First-principles data

Formula & Space group & System & Method & Remark & Result & experiment \\
\hline
10H-zinc sulfide & - & ε_[1$\bar{1}$00] = -1%, uniaxial & DFT-PBEsol & - & V/N 19.1 A^3/atom & unstrained ZnS (10-layer polytype, P63mc): volume = 19.76 Å³/atom (diffraction) \\
trigonal aluminum yttrium oxide AlYO$_3$ & #156 & - & DFT-PBE & without LO-TO splitting & highest optical phonon frequency at Γ 749 1/cm & - \\
L12-ordered CuAu$_3$ & - & under biaxial strain of +1% in the (001) plane & EAM (force field) & - & lowest zone-center optical phonon frequency (negative if imaginary) 79.91 1/cm & - \\
Fe3C & Pnma & +1.5% biaxial strain in the (100) plane & DFT-PBEsol & doubtful & lattice strain perpendicular to the (100) planes -1.119 % & - \\
rhombohedral lead iron hafnium oxide PbFe$_2$HfO$_6$ & #146 & - & mBJ & doubtful & electron band mass 8.24 mₑ & - \\
orthorhombic InBa$_2$SbSe$_5$ & #36 & ε_[001] = +1.5%, uniaxial & DFT-PBEsol & - & distance from In to its farthest first-shell neighbor 2.670 angstrom; average transverse strain -0.499 % & - \\
NaCO2 & P21/c & +1% uniaxial strain along [010], other dimensions held & GLLB-SC & doubtful: the differences between the cells may be largely numerical noise or rounding & hole effective mass (harmonic mean over directions) 3.107 mₑ & - \\
Ge7Si & P3m1 & -2.25% uniaxial strain along [11-20] & DFT-PBEsol & - & unit cell dimension a 3.986 angstrom; c 13.12 angstrom; volumetric mass density 5.008 g/cc; ⟨d$_{NN}$⟩ 2.425 angstrom; shortest bond length from Ge to its first coordination sphere 2.410 angstrom; distance from Ge to its farthest first-shell neighbor 2.470 angstrom & - \\
trigonal MoWS$_3$Se & #156 & under biaxial strain of +0.8% in the (0001) plane & PBE+D3(BJ) & - & V/N 18.2 A^3/atom & - \\
tetragonal Mn$_2$AsCl & #99 & under biaxial strain of +2.4% in the (001) plane & MS2 & - & highest spin moment of any atom 3.829 Bohr magnetons & - \\
Cd3CuSn2O8 & Pm & - & SevenNet-l3i5 (machine-learned potential) & - & enthalpy of formation -1.19 eV per atom & - \\
NaCl-type lutetium monoselenide & - & - & DFT (LDA) & - & density of states at the Fermi energy 0.455 states/eV per atom; average band velocity magnitude at E$_F$ 8.982 10⁵ m/s & - \\
MgO (magnesium oxide) & - & nanosheet & DFT-HSE06 & - & calculated electronic band gap 4.28 eV & - \\
rhombohedral H$_2$TaNbO$_6$ & #146 & - & DFT-PBEsol & - & hole effective mass (harmonic mean over directions) 0.890 mₑ & - \\
PtPd3CuAl3 & P4mm & -2.4% biaxial strain in the (100) plane & SevenNet-0 (machine-learned potential) & - & E(ε) − E(0) 2.811 meV atom⁻¹; mean in-plane normal stress in the tension-positive convention -1.409 GPa & - \\
Ge3SiO8 & Immm & -3.6% uniaxial strain along [100] & GW (G0W0@PBE) & - & calculated smallest direct gap 4.565 eV & - \\
tetragonal intermetallic Fe$_4$Co$_3$Ni & #123 & ε_[110] = +0.5%, uniaxial & DFT-PBE & - & unit cell dimension a 4.032 angstrom; c 5.669 angstrom; volumetric mass density 8.270 g/cc; ⟨d$_{NN}$⟩ 2.461 angstrom; shortest bond length from Ni to its first coordination sphere 2.471 angstrom; distance from Ni to its farthest first-shell neighbor 2.471 angstrom & - \\
orthorhombic SbNbSe$_4$ & #65 & - & DFT-PBEsol & - & enthalpy of formation -0.30 eV per atom & - \\
Hf4CN3 & Pm-3m & +1% biaxial strain in the (001) plane & rev-vdW-DF2 & - & electronic density of states near the Fermi level (within about 0.2 eV) 0.270 states/eV per atom; E(ε) − E(0) 4.583 meV atom⁻¹; mean in-plane normal stress in the tension-positive convention 6.064 GPa & - \\
orthorhombic intermetallic MoCo$_2$Ni & #25 & - & DFT-PBE & - & enthalpy of formation 0.05 eV per atom & - \\
monoclinic lithium tantalum arsenide Li$_7$TaAs$_4$ & #15 & - & rSCAN & doubtful & hole effective mass (harmonic mean over directions) 0.993 mₑ & - \\
rhombohedral Tl$_3$SbS$_3$ & #160 & +2.25% shear deformation between [0001] and [1$\bar{1}$00] & DFT-r2SCAN & doubtful: the k-points may have missed a band edge, or a crossing of bands & electron band mass 0.39 mₑ & unstrained Tl3SbS3 (R3m): electron mass = 0.12 m_e (10 K, from exciton line shapes in wavelength-modulated reflection) \\
rhombohedral tungsten disulfide & - & ε_[11$\bar{2}$0] = -0.8%, uniaxial & MACE-MPA-0+D3(BJ) (machine-learned potential) & - & V/N 17.6 A^3/atom & unstrained WS2 (R3m): volume = 17.74 Å³/atom (diffraction) \\
hexagonal BN (boron nitride) & #187 & - & GFN1-xTB (tight binding) & - & lowest zone-center optical phonon frequency (negative if imaginary) 11.80 1/cm & - \\
monoclinic CSi$_7$ & #6 & ε_[100] = -4.5%, uniaxial & Tersoff (force field) & - & E(ε) − E(0) 23.03 meV atom⁻¹; uniaxial stress (tension positive) -9.591 GPa & - \\
cubic TiHfSrBaO$_6$ & #216 & - & DFT-PBEsol & - & electron band mass 0.61 mₑ & - \\
monoclinic Ti$_4$CN$_3$ & #12 & under biaxial strain of +2% in the (010) plane & GFN1-xTB (tight binding) & - & E(ε) − E(0) 10.02 meV atom⁻¹; mean in-plane normal stress in the tension-positive convention 8.081 GPa & - \\
CsYMn2O6 & P-6m2 & on the lattice of RbYMn2O6 & DFT-PBE & - & ⟨d$_{NN}$⟩ 2.069 angstrom; average Cs-site bond length (12 nearest neighbors) 2.841 angstrom & - \\
trigonal hafnium molybdenum nitride Hf$_2$MoN$_3$ & #164 & under biaxial strain of +1.2% in the (0001) plane & DFT-r2SCAN & - & V/N 11.2 A^3/atom & - \\
molybdenum rhenium sulfide MoReS$_4$ & - & nanosheet, in-plane strain: +1.6%, biaxial & DFT-r2SCAN & - & E$_{vac}$ − E$_F$ 4.59 eV & - \\
orthorhombic potassium lead arsenide K$_2$PbAs$_2$ & #72 & - & DFT-PBE & without LO-TO splitting & highest optical phonon frequency at Γ 183 1/cm & - \\
orthorhombic ScTaO$_4$ (scandium tantalate) & #36 & under 15 GPa pressure & DFT-PBEsol & - & V/N 11.2 A^3/atom & - \\